DFT results

crystal & space group & system & method & remark & result & experimental value \\
\hline
wulfenite (PbMoO₄) & - & - & GGA-PBEsol & - & static permittivity 25.8 & static permittivity 34 (in the basal plane, 297.5 K, dielectric measurement at 1.59 kHz) \\
Fe3Sn & Fm-3m & (110) surface, 8.4 Å film & GGA-PBEsol & - & net moment 1.76 μB/atom & - \\
monoclinic Ge1 S2 Se4 Sn2 & Cm & 2D sheet, 2 layers thick & PBE+D3(BJ) & doubtful & ionization energy 5.64 eV & - \\
orthorhombic Fe1 Pd3(110) surface & Pmmm & 8.9 Å thick & GGA-PBE & - & surface energy 1.40 J/m2 & - \\
orthorhombic Co2 Pd1 Pt1 & Pmmm & - & WC & - & density of states within about 0.2 eV of the Fermi level 1.226 states/eV per atom; spin polarisation near the Fermi level -70.24 %; largest spin moment on one atom 1.937 μB & - \\
O2 Si1 & - & film with its surfaces parallel to the (110) planes, slab thickness of about 12 Å & r²SCAN & - & calculated smallest direct gap 4.658 eV & - \\
rhombohedral Pt1 Rh1 & R3̄m & neutral hydrogen interstitial, in the platinum-rich limit, using a cell of 32 atoms & GGA-PBE & doubtful: it includes the strain energy of another functional's geometry & defect formation energy 0.70 eV & - \\
Mo3 N4 Ta1 & - & film with its surfaces parallel to the (101̄0) planes, around 7 angstroms thick, outermost nitrogen swapped out for arsenic & LDA & - & density of states within about 0.2 eV of the Fermi level 0.644 states/eV per atom & - \\
ZrSn4S10 & P-3m1 & neutral S vacancy (site 3 of 5), 45-atom cell, from the pure elements & PBE+D3(BJ) & - & defect formation energy 1.70 eV & - \\
As2Se3 & C2/m & sheet, 2 layers & HSE & - & electron affinity 4.29 eV & - \\
Al1 As2 Ga1 & - & film with its surfaces parallel to the (112̄0) planes, ~10 Å thick ({110} of the parent cubic lattice), outermost As replaced by Sb & GGA-PBE & - & calculated band gap 0.40 eV & - \\
trigonal C2 Hf1 Si1 & P3m1 & - & GLLB-SC & - & hole mass (harmonic mean over directions) 0.918 m_e & - \\
tetragonal As4 Mo5(110) surface & I4/m & 6.8 Å thick & r²SCAN & doubtful: it includes the strain energy of another functional's geometry & surface energy 1.18 J/m2 & - \\
monoclinic O12 Si3 Ti1 Zr2 & P2 & - & GGA-PBEsol & - & energy of formation -3.02 eV/atom & - \\
Y2TeSe & R-3m & neutral Se vacancy, 28-atom cell & GGA-PBEsol & - & mean outward shift of the defect site's first shell of neighbours -0.065 Å; largest shift of a host atom 0.078 Å & - \\
monoclinic Al1 Ga1 In2 N4(010) surface & Cm & 6.7 Å thick & GGA-PBE & - & surface energy 1.40 J/m2 & - \\
GaAl2P3 & P3m1 & (11-20) surface, 7.7 Å film & r²SCAN & - & calculated smallest direct gap 1.817 eV & - \\
vacancy-ordered double perovskite Rb₂SnBr₆(111) surface & Fm3̄m & 12.7 Å thick & LDA & - & surface energy 0.16 J/m2 & - \\
Zn1 Zr2 & - & film with its surfaces parallel to the (100) planes, around 8 angstroms thick, outermost zinc swapped out for cadmium & WC & - & density of states within about 0.2 eV of the Fermi level 1.124 states/eV per atom & - \\
TiTaCN & R3m & neutral Ta vacancy, 28-atom cell, from the pure elements & r²SCAN & doubtful: it includes the strain energy of another functional's geometry & defect formation energy 2.57 eV & - \\
NaH & Fm-3m & (110) surface, 5.1 Å film & PBE0@PBE & - & calculated smallest direct gap 4.958 eV & - \\
tetragonal Cd1 Hg2 I8 Zn1 & I4̄2m & - & LDA & - & energy of formation -0.93 eV/atom & - \\
NiAs-type AuSn(112̄0) surface & - & 8.7 Å thick & PW91 & doubtful: it includes the strain energy of another functional's geometry & surface energy 0.57 J/m2 & - \\
monoclinic As1 Sb1 Sc2 Se4 Te2 & Pm & - & r2SCAN+D3(BJ) & - & density 5.464 g/cm³; mean distance to the nearest neighbour 2.723 Å; mean distance from Sb to its 6 nearest neighbours 2.888 Å; mean distance from As to its 6 nearest neighbours 2.818 Å & - \\